Crystal	Symmetry	Case	experiment	Functional	Remark	Result
ZnReO3	R-3	-	-	PBEsol	without LO-TO splitting	highest Γ-point phonon frequency 753 cm^-1
ordered Mg$_{0.5}$Zn$_{0.5}$KHF$_2$	I4/mmm, #139	-	-	PBEsol	-	calculated electronic band gap 4.60 eV
CrFeCoGa	F$\bar{4}$3m, #216	at the lattice parameters of CrFeCoSi	-	OFR2	doubtful	calculated electronic band gap 0.00 eV
scandium trialuminide (ScAl$_3$)	R$\bar{3}$m, #166	-	-	HISS+SOC	-	near-Fermi-level density of states (DOS, window half-width ≈ 0.4 eV) 0.273 states/eV per atom
CaAu$_3$SnGe	P$\bar{6}$m2, #187	-	-	LDA	-	near-Fermi-level density of states (DOS, window half-width ≈ 0.2 eV) 0.458 states/eV per atom
InB$_3$N$_4$	Cm, #8	(001) biaxial strain, ε = +1%	-	PBEsol	-	strain energy per atom 2.604 meV atom⁻¹; average in-plane stress (tensile positive) 5.103 GPa
YCuNiB$_2$C	I$\bar{4}$m2, #119	-	-	PBEsol	without LO-TO splitting	highest Γ-point phonon frequency 1349 cm^-1
Ag$_2$CdSiSe$_3$Te	Cm, #8	-	-	PET-OMAD-S (machine-learned potential)	-	incompressibility 50 GPa
Cs$_2$Hg$_3$Ti$_2$S$_8$	P$\bar{1}$, #2	-	-	HSE06	without LO-TO splitting	highest Γ-point phonon frequency 453 cm^-1
aluminum nitride (AlN)	Fm$\bar{3}$m, #225	(001) biaxial strain, ε = +1.2%	unstrained AlN (P63mc): thermal conductivity = 170 W/(m K) (manufacturer's data); unstrained AlN (phase not stated): thermal conductivity = 180 W/(m K) (ceramic, sintered with 8% Y2O3, yttrium aluminate second phase); unstrained AlN (wurtzite, P63mc): thermal conductivity = 180 W/(m K) (ceramic)	PET-OMat-S (machine-learned potential)	-	κ$_l$,avg (300 K) 49.76 W/m·K; phonon thermal conductivity perpendicular to the c-axis at 300 K 48.24 W/m·K; c-axis lattice thermal conductivity at 300 K 52.80 W/m·K; Tr(κ$_L$)/3 at 300 K with zero isotopic mass variance 49.79 W/m·K
Co$_2$ZrGe$_2$	I4/mmm, #139	-	-	PBEsol	-	C33 297.3 GPa; C44 91.08 GPa; polycrystalline Poisson's ratio ν (Hill average) 0.289; longitudinal wave velocity of the polycrystalline aggregate 5.971 km/s; transverse acoustic velocity v$_T$ in polycrystalline form 3.251 km/s; θ$_D$ from elastic constants 446.1 K
CaNi3ZnAl	P2/m	-	-	PBEsol+DMFT	-	largest long-lived d-shell local moment in the paramagnetic state 0.086 μB; largest instantaneous d-shell magnetic moment 0.964 μB; mass enhancement factor 1.286
PoTeSe4	P2/m	-	-	HSE06+D3(BJ)	doubtful: it includes the strain energy of another functional's geometry	mixing enthalpy with respect to R$\bar{3}$m TeSe$_2$ and R$\bar{3}$m PoSe$_2$ 2.559 meV atom⁻¹
SrLaAsS	R3m, #160	-	-	PBEsol	-	formation enthalpy -1.80 eV/atom
Zr$_2$WNi	P4/mmm, #123	-	-	PBEsol	-	average volume per atom 17.1 Å3/atom
IrCoNi$_2$Si$_2$	P4mm, #99	-	-	r2SCAN+SOC	-	near-Fermi-level density of states (DOS, window half-width ≈ 0.2 eV) 0.622 states/eV per atom; maximum site-projected spin moment 1.333 μB; max. abs. orbital moment on a single atom 0.043 μB
Cd4Se3S	Amm2	-	-	PBEsol	-	maximum zone-centre vibrational frequency of the computational cell 267.8 cm^-1; mixing enthalpy with respect to P42/mnm CdS and P42/mnm CdSe 4.398 meV atom⁻¹
CdPbAs$_2$	P$\bar{4}$m2, #115	at the lattice parameters of CdSnAs$_2$	-	r2SCAN	-	near-Fermi-level density of states (DOS, window half-width ≈ 0.2 eV) 0.096 states/eV per atom
PbCd4Se5	I-4	-	-	PBEsol	doubtful	directionally averaged hole effective mass (harmonic mean) 0.884 m_0
lutetium sulfide (Lu$_2$S$_3$)	Fddd, #70	-	-	HSE06	-	calculated lowest direct band-gap energy E$_{dir}$ 2.521 eV
diyttrium carbide (Y$_2$C)	Cmcm, #63	-	Y2C (R-3m): volume = 22.71 Å³/atom (diffraction)	optPBE-vdW	-	average volume per atom 23.5 Å3/atom
ordered In$_{0.5}$Ga$_{0.5}$S$_{0.5}$Te$_{0.5}$	Pm, #6	(001) biaxial strain, ε = -1%	-	PBEsol	-	strain energy per atom 0.755 meV atom⁻¹; average in-plane stress (tensile positive) -0.477 GPa
A15 V$_3$Sb	-	-	volume = 14.71 Å³/atom (diffraction)	PET-OMat-S (machine-learned potential)	-	average volume per atom 15.0 Å3/atom
Zr$_4$NiSi	I422, #97	-	-	r2SCAN	-	c-axis resistivity–mean free path product 13.84 10⁻¹⁶ Ω m²